With SevenNet-l3i5 (machine-learned potential), we obtain for Li2TaNbO6 (R-3) a V/N of 11.0 A^3/atom.
With PBEsol, we obtain for AlIn7P3Sb5 (No. 156) a lattice constant a of 4.381 Å, a c lattice constant of 28.92 Å, a mass density of 5.294 g/cm^3, a mean nearest-neighbor separation of 2.639 Å, a smallest first-neighbour distance of antimony of 2.747 Å and a largest Sb–ligand distance in the first coordination shell of 2.825 Å.
Calculations on CoFeLa2Si2 (No. 115) (biaxially strained by -0.75% in the (001) plane) with PBE (remark: doubtful: the average over energy may be far from the value at the Fermi level itself, and can even change the other way) yield a density of states within about 0.2 eV of the Fermi energy of 0.488 states/eV per atom.
Calculations on Ni4SiGe3 (No. 146) with MACE-MPA-0 (machine-learned potential) yield a V/N of 12.5 A^3/atom.
Calculations on Al3GaN4 (No. 215) (16 GPa) with PBEsol yield a lowest zone-center optical phonon frequency (negative if imaginary) of 242.8 cm⁻¹, a mean electronic dielectric constant ε∞ of 4.767, a zero-frequency electronic refractive index (directional average) of 2.183 and a double refraction (ne − no) of 0.000.
Calculations on AlTi2N MAX phase with PBEsol yield a V/N of 12.9 A^3/atom.
With PBEsol, we obtain for MgCaC2O6 (No. 148) (at the lattice parameters of CaCdC2O6) a mean nearest-neighbor separation of 1.507 Å and an average nearest-neighbor distance at the 6-coordinate Mg site of 2.172 Å.
With r²SCAN, we obtain for SnGeO4 (No. 119) (uniaxial strain ∥ [001]: +2.4%, transverse dimensions constant) a computed min. direct gap of 2.296 eV.
Calculations on CuAu-ordered AlGaN2 (biaxially strained by -1.5% in the (110) plane) with PBE yield a lowest zone-center optical phonon frequency (negative if imaginary) of 251.9 cm⁻¹ and a mean electronic dielectric constant ε∞ of 5.182. Measurements on Al0.5Ga0.5N (alloy, P63mc) find an electronic permittivity of 4.4 (film, in the basal plane, infrared ellipsometry).
Calculations on tetragonal strontium stannate with SevenNet-l3i5 (machine-learned potential) yield a V/N of 13.8 A^3/atom. Experimentally, SrSnO3 (Pnma) has a volume of 13.13 Å³/atom (diffraction).
With PBEsol+D3(BJ), we obtain for Ga2TeSe (No. 187) (remark: doubtful: the gap is so narrow that the bands may be inverted) an electron band mass of 0.06 m_e.
Calculations on L12 Rh3Ti with PET-OMat-S (machine-learned potential) yield a ΔHf of -0.63 eV/atom.
Calculations on Cd3Se2Te (No. 36) (-3.6% [100] uniaxial strain) with PBEsol yield a largest Te–ligand distance in the first coordination shell of 2.803 Å and an average transverse strain of 1.236 %.
Calculations on willemite-II silicon nitride with PBEsol yield a ΔE relative to P31c of 83.82 meV per atom.
With HSE06@PBE, we obtain for forsterite (magnesium orthosilicate) (No. 62) (2.5 GPa) a computed min. direct gap of 6.854 eV. When Mg2SiO4 (forsterite, olivine, Pnma) at ambient pressure is measured, the band gap is 8.8 eV (approximate).
With revPBE, we obtain for InLi7O4 (C2/m) a computed Eg of 0.80 eV.
With SevenNet-l3i5 (machine-learned potential), we obtain for WS3 (P4/nmm) (remark: doubtful: it includes the strain energy of another functional's geometry) a ΔHf of 0.00 eV/atom.
Calculations on Al4TeSeS2 (P3m1) with PBE+D3(BJ) (remark: without LO-TO splitting) yield a highest phonon wavenumber at q = 0 (without LO–TO splitting) of 468 cm⁻¹.
With LDA, we obtain for cubic BAs (F-43m) a low-frequency dielectric constant of 9.8.
Calculations on Cu4InGa3O8 (C2/m) with LDA yield a V/N of 11.2 A^3/atom.
With LDA, we obtain for MgP2TiTe6 (C2) (remark: not the ground state) a DOS at EF of 0.605 states/eV per atom, a degree of spin polarisation around EF of 14.22 % and a largest local spin magnetic moment μ_spin of 0.115 μ_B.
Calculations on a nanosheet of lead(II) oxide (isotropic in-plane strain of +1.5%) with PBE0 yield a conduction band minimum below the vacuum level of 1.43 eV.
With PBEsol, we obtain for ScInN2 (C2/m) a smallest first-neighbour distance of scandium of 2.224 Å and a largest Sc–ligand distance in the first coordination shell of 2.296 Å.
With PBEsol, we obtain for Ti4HgPbC2 (P-6m2) (+1% biaxial strain in the (11-20) plane, other dimensions held) a density of states within about 0.2 eV of the Fermi energy of 0.420 states/eV per atom, a strain energy Es of 3.018 meV per atom and an average in-plane stress (σxx + σyy)/2 (tensile > 0) of 3.173 GPa.